Simulation summary

crystal & space group & experiment & functional & V/N [Å³ per atom] \\
\hline
rhombohedral KNbO3 & R3m & KNbO3 (P4mm): volume 12.98 Å³/atom (diffraction) & RPBE & 13.9 \\
ordered Ba$_{0.5}$Ca$_{0.5}$Cu$_2$O$_2$ & I$\bar{4}$m2, tetragonal & - & MACE-MPA-0+D3(BJ) (machine-learned potential) & 14.9 \\
Na$_3$Y$_3$Se$_2$S$_4$ & P$\bar{1}$, triclinic & - & SevenNet-0 (machine-learned potential) & 24.1 \\
HfTiN2Br2 & P21/m & - & SevenNet-0+D3(BJ) (machine-learned potential) & 19.3 \\
bcc In & - & In (I4/mmm): volume 26.14 Å³/atom (diffraction) & GGA-PBE & 27.7 \\
TiPd2PtSi3Ge & Pm & - & PET-OMAD-S (machine-learned potential) & 15.1 \\
ordered Sn$_{0.5}$Si$_{0.5}$ & Pmma, orthorhombic & - & DFT-LDA & 25.6 \\
Cu4 Ge1 S8 Zn2 Zr1 & Amm2 & - & GGA-PBE & 19.9 \\
CsCl-type KI & - & KI (Fm-3m): volume 43.78 Å³/atom (diffraction) & PET-MAD-S 1.6 (machine-learned potential) & 39.3 \\
orthorhombic CsPbBr$_3$ & - & volume 39.83 Å³/atom (diffraction) & GGA-PBE & 40.3 \\
CsCl-type CsBr & - & - & TPSS & 42.1 \\
LaCo$_2$B$_2$ & I4/mmm, tetragonal & - & GGA-PBEsol & 12.9 \\
CaMgF$_4$ & P4/mmm, tetragonal & - & PW91 & 12.0 \\
Sc$_2$S$_2$Se & I$\bar{4}$m2, tetragonal & - & PET-OMat-S (machine-learned potential) & 24.5 \\
InOBr & Pmmn, orthorhombic & - & rev-vdW-DF2 & 22.1 \\
Mg$_3$ZnCd$_2$Te$_6$ & P31m, trigonal & - & r2SCAN meta-GGA & 33.4 \\